DFT results

Calculations on Zn32O16SeS15 (I-4) with r2SCANh yield a volume of 15 Å³/atom.

With PBEsol, we obtain for BaCu2O2 (I41/amd) a shear modulus of 22 GPa and a Young's modulus of 61 GPa.

Calculations on HfTi3CN3 (R3m) with r²SCAN yield a net moment of 0.0 μB/atom.

With r²SCAN, we obtain for the (102) surface of Zr4CoAg (P4/mmm) a surface energy of 1.9 J/m2.

With HSE06, we obtain for CuNiV4O12 (C2) a theoretical least direct gap of 3.41 eV, a density of 3.62 g/cm³ and an energy above competing phases of 8 meV/atom.

Calculations on Cu8SiSe6 (Pmn21) with HSE06 yield a theoretical band gap of 1.3 eV. Experimentally, Cu8SiSe6 (phase matching PDF 00-039-1200, Pmn21) has a band gap of 1.33 eV (film, photoluminescence).

Calculations on Cu2MgSiSe4 (I-42m) with r²SCAN yield a volume of 22 Å³/atom. Measurements on Cu2MgSiSe4 (Pmn21) find a volume of 21.98 Å³/atom (293 K, diffraction).

Calculations on the (111) surface of LaMgH5 (Cmcm) with G0W0 from r2SCAN, with the vacuum from r2SCAN yield an electron affinity by G0W0 of 2.62 eV and an ionisation energy by G0W0 at the most stable face of 5.68 eV.

With RPBE, we obtain for the (410) surface of Pt2Ge3 (Pnma) (remark: on (410), nearest to Ge and Pt, at a higher saddle than the lowest, with the bond at 1.36 Å) a transition-state energy for splitting O2 in RPBE of -0.25 eV.

With r2SCAN+rVV10, we obtain for the (100) surface of K2AgP (Cmcm) a semilocal electron affinity of 0.60 eV and a semilocal ionisation energy of 2.04 eV.

With r2SCAN+U, we obtain for Ca12Fe8Zr7SnSi4O48 (P-1) an energy of formation of -3.1 eV/atom.

Calculations on Tl_Mg in Mg4CdTe5 (P3m1) with the study of a defect (r2SCAN+rVV10, against HSE06's band edges, with one trapped carrier's self-interaction removed) yield a defect's formation energy in mid-gap, under the growth that favours it of 0.77 eV.

Calculations on CeOsPN (P4/nmm) with r²SCAN yield a shear modulus of 54 GPa and a Young's modulus of 139 GPa.

Calculations on MgPt2Ge (P63/mmc) with r²SCAN yield an energy of formation of -0.7 eV/atom.

Calculations on Ca2WO5 (Pnma) with r2SCAN+rVV10 yield a volume of 12 Å³/atom.

Calculations on Ba5Sb2O2 (Ima2) with DD-r2SCANH with spin-orbit coupling yield a theoretical band gap of 1.8 eV.

With r²SCAN, we obtain for the (311) surface of γ-elemental iron a surface energy of 2.3 J/m2. When Fe (γ, Fm-3m) is measured, the mean surface energy is 2.15 J/m² (high temperature, near melting point).

Calculations on YNi4As2 (P42/mnm) with r²SCAN yield a net moment of 0.0 μB/atom.

Calculations on TbRu4P12 (Im-3) with r²SCAN (remark: 4f moments left out) yield a net moment of 0.0 μB/atom.

With r2SCAN+rVV10, we obtain for Tl2PbW2O8 (R-3m) a volume of 17 Å³/atom.

Calculations on the (11-22) surface of La5Sb3 (P63/mcm) with r2SCAN+rVV10 yield a work function of 3.0 eV.

Calculations on Mg3TeSe2 (Cmc21) with the study of doping limits (r2SCAN+rVV10, against HSE06's band edges) yield a p-type doping limit above the valence-band top of 0.43 eV, a n-type doping limit below the conduction-band bottom of -0.37 eV and a lower doping limit of -0.37 eV.

With r2SCAN+rVV10, we obtain for MnAsS3 (C2/m) a theoretical band gap of 1.4 eV.

With r²SCAN, we obtain for AgGa7Si8O28 (P1) a cohesive energy of 5.59 eV/atom.

Calculations on RhAsPo (P213) with r2SCAN+rVV10 yield a theoretical band gap of 0.3 eV.

With r2SCAN+U, we obtain for the (01-1) surface of rhodonite (manganese(II) metasilicate) an ionization energy of 5.9 eV.

Calculations on BaNi2In9 (P6/mmm) with r2SCAN+rVV10 yield a volume of 24 Å³/atom.

Calculations on CsTaWO6 (Ima2) with r²SCAN yield a volume of 16 Å³/atom.

With r²SCAN, we obtain for the (111) surface of Co2NbGa (Fm-3m) a work function of 4.8 eV.

Calculations on Cu8Ga7SbO16 (C2/m) with r2SCANh yield a net moment of 0.0 μB/atom.

Calculations on Na24Er7GaBr48 (P-1) with r2SCAN+rVV10 yield a bulk modulus of 22 GPa.

With r²SCAN, we obtain for LaTaN3 (Cm) a net moment of 0.0 μB/atom.